{"formula": "NbMoSe4", "sg": "P-6m2", "case": "neutral Se-on-Nb antisite, 24-atom cell", "xc": "GFN1-xTB (tight binding)", "near-Fermi-level density of states (DOS, window half-width ≈ 0.4 eV) [states/eV per atom]": 0.459}
{"formula": "LiBiCl₄ (lithium bismuth chloride)", "sg": "C2/m, No. 12", "case": "two-dimensional (2D) nanosheet, 3 layers", "xc": "SevenNet-l3i5+D3(BJ) (machine-learned potential)", "cleaving energy [J m-2]": 0.17}
{"formula": "CdZnSeS", "sg": "I2₁2₁2₁, No. 24", "xc": "GGA-PBE", "mixing enthalpy with respect to P4̄m2 CdZnS₂ and P4̄m2 CdZnSe₂ [meV per atom]": 4.284}
{"formula": "Ti₁₂Al₃InN₄ (titanium aluminum indium nitride)", "sg": "Im3̄m, No. 229", "xc": "GGA-PBE", "remark": "doubtful: the cell and its end members may not have kept one structure", "mixing enthalpy with respect to Pm3̄m Ti₃AlN and Pm3̄m Ti₃InN [meV per atom]": 1.006}
{"formula": "intermetallic AuCuSn₂", "sg": "Pnnm, No. 58", "case": "(010)-oriented surface, 7.3 Å film", "xc": "GGA-PBEsol", "nearest-neighbor distance averaged over all atoms [Å]": 2.645, "film thickness (nucleus to nucleus) [Å]": 5.478, "minimum distance between any two atoms [Å]": 2.624}
{"formula": "ordered PtGe₀.₅Si₀.₅", "sg": "P2₁, No. 4", "case": "(001)-oriented surface, 10.9 Å film", "xc": "r2SCAN+D3(BJ)-ATM+SOC", "remark": "doubtful: it includes the strain energy of another functional's geometry", "surface energy σ [J m-2]": 1.02}
{"formula": "HfTaSn₂S₈ (hafnium tantalum tin sulfide)", "sg": "P2/m, No. 10", "case": "two-dimensional (2D) nanosheet, 2 layers", "xc": "PBE+D3(BJ)", "work function Φ [eV]": 5.73}
{"formula": "MgAl2", "sg": "Cmmm", "case": "(010) surface, 12.6 Å film", "xc": "LDA", "work function Φ [eV]": 4.03}
{"formula": "RuCoAl2", "sg": "P4/mmm", "case": "(110) surface, 6.2 Å film", "xc": "LDA", "work function Φ [eV]": 5.08}
{"formula": "hexagonal CdSe", "case": "(112̄0)-oriented surface, 8.6 Å film", "xc": "PBE+D3(BJ)", "electron affinity χ [eV]": 4.23, "measured": "CdSe (wurtzite, P63mc): electron affinity = 4.95 eV (300 K)"}
{"formula": "δ-MoN", "sg": "P63mc", "case": "neutral H interstitial, 32-atom cell", "xc": "GGA-PBE", "near-Fermi-level density of states (DOS, window half-width ≈ 0.4 eV) [states/eV per atom]": 0.393}
{"formula": "PbO", "sg": "Pmn21", "case": "sheet, 2 layers", "xc": "rev-vdW-DF2", "cleaving energy [J m-2]": 0.29}
{"formula": "AgCuI₂ (silver copper iodide)", "sg": "P3m1, No. 156", "xc": "GGA-PBEsol", "lattice parameter a [Å]": 4.320, "cell parameter along the c axis [Å]": 7.313, "volumetric mass density [g/cc]": 5.975, "nearest-neighbor distance averaged over all atoms [Å]": 2.628, "minimum distance between any two atoms [Å]": 2.580}
{"formula": "wolframite-type ScTaO₄", "sg": "P2/c, No. 13", "xc": "GGA-PBEsol", "maximum phonon frequency at Γ (simulation cell) [1/cm]": 818.2}
{"formula": "HfCoNiSi2", "sg": "I-4m2", "case": "(100) surface, 7.4 Å film", "xc": "LDA", "remark": "doubtful: it includes the strain energy of another functional's geometry", "surface energy σ [J m-2]": 2.69}
{"formula": "BiSb₃Te₆", "case": "neutral vacancy on the tellurium sublattice (site 5 of 6) in a sheet, 20-atom cell, from the pure elements", "xc": "LAK", "remark": "doubtful: it includes the strain energy of another functional's geometry", "E_form [eV]": 0.97}
{"formula": "Li₂ClF", "sg": "P4/mmm, No. 123", "case": "(110)-oriented surface, 11.9 Å film", "xc": "PBEsol+D3(BJ)", "remark": "doubtful: the cells may differ in a second way, such as a distortion that only some of them made, so their differences needn't come from the stated change", "electron affinity χ [eV]": 0.46}
{"formula": "B2 NiAl", "sg": "Pm3̄m, No. 221", "case": "(110)-oriented surface, 14.2 Å film", "xc": "GGA-PBE", "work function Φ [eV]": 4.54, "measured": "work function = 4.81 eV (CsCl structure (B2), (110) face, photoemission low-energy cutoff)"}
{"formula": "intermetallic LuAuSn", "sg": "F4̄3m, No. 216", "case": "(110)-oriented surface, 4.6 Å film", "xc": "r2SCAN+D3(BJ)", "remark": "doubtful: it includes the strain energy of another functional's geometry", "surface energy σ [J m-2]": 1.44}
{"formula": "LaTa₃O₉ (lanthanum tantalum oxide)", "sg": "C2/m, No. 12", "case": "nitrogen-on-oxygen substitution (site 2 of 7), 1 in 18", "xc": "SevenNet-0 (machine-learned potential)", "substitution energy E_sub [eV]": 4.86}
{"formula": "hcp Tb", "sg": "P6₃/mmc, No. 194", "case": "(0001)-oriented surface, 5.8 Å film", "xc": "GGA-PBEsol", "remark": "not the ground state; doubtful: the run may have ended in a false, metastable or unconverged electronic or spin state", "near-Fermi-level density of states (DOS, window half-width ≈ 0.2 eV) [states/eV per atom]": 2.548, "spin polarization near the Fermi level [%]": -17.24, "maximum site-projected spin moment [μB]": 6.939}
{"formula": "Mn2O3", "sg": "Ia-3", "case": "neutral Cu interstitial, 40-atom cell", "xc": "PBEsol+U", "total magnetic moment per cell [μB]": 65, "maximum site-projected spin moment [μB]": 4.017}
{"formula": "BiVC₂ (bismuth vanadium carbide)", "sg": "P3m1, No. 156", "case": "two-dimensional (2D) nanosheet, 2 layers", "xc": "vdW-DF-cx", "remark": "doubtful", "work function Φ [eV]": 4.46}
{"formula": "chalcopyrite CuGaSe2", "sg": "I-42d", "xc": "GGA-PBEsol", "V/N [Å³/atom]": 21.7, "measured": "volume = 21.76 Å³/atom (293 K, diffraction)"}